barium lead titanium oxide (BaPbTi2O6) [Amm2, orthorhombic], at p = 10 GPa / r2SCAN / theoretical energy gap 2.3 eV
GeSi5 [P-3m1, trigonal], -2% [0001] uniaxial strain / PBEsol / theoretical energy gap 0.2 eV
scandium chromium nitride (Sc3CrN4) [P2/c, monoclinic] / HSE06 / theoretical energy gap 1.6 eV
titanium aluminum oxide (Ti6Al2O) [P-3m1, trigonal], at p = 9 GPa / HSE06 / theoretical energy gap 0.0 eV
21H-CSi [P3m1, trigonal], (0001)-plane biaxial strain: -1.5% / DD-RSH-CAM / theoretical energy gap 2.7 eV; vs experimental value: unstrained CSi (α, P63mc): band gap = 2.9 eV (indirect, approximate)
Tl2NiSnTe4 [I-42m] / SOGGA / theoretical energy gap 0.0 eV
Pt3Se7TeZr [P3m1, trigonal], at p = 0.5 GPa / r2SCAN+D3(BJ) / theoretical energy gap 0.0 eV
C16H4F10N4 [P-1, triclinic], at p = 2 GPa / HSE06+D3(BJ) / theoretical energy gap 3.2 eV
molybdenum cobalt nickel silicide (Mo4CoNi3Si4) [Pm, monoclinic] / r2SCAN / theoretical energy gap 0.0 eV
zinc aluminum selenide (ZnAl2Se4) [R-3m, rhombohedral] / evGW@r2SCAN / theoretical energy gap 2.4 eV; vs experimental value: ZnAl2Se4 (I-4): band gap = 3.52 eV (13 K, optical energy gap)
wurtzite BP [P63mc] / HSE06 / theoretical energy gap 1.7 eV; vs experimental value: BP (F-43m): band gap = 2.0 eV (300 K)
Cd3S2Te [Cm, monoclinic] / PBE0-1/3 / theoretical energy gap 2.6 eV